First-principles data

compound  symmetry  method  computed energy band gap [eV]  expt.
RbYP2O7  P21/c  DD-r2SCANH with spin-orbit coupling  9.36  -
strontium pyroniobate  Cmc21  r2SCAN  3.19  band gap = 3.87 eV (layered perovskite, powder, UV-vis diffuse reflectance spectroscopy)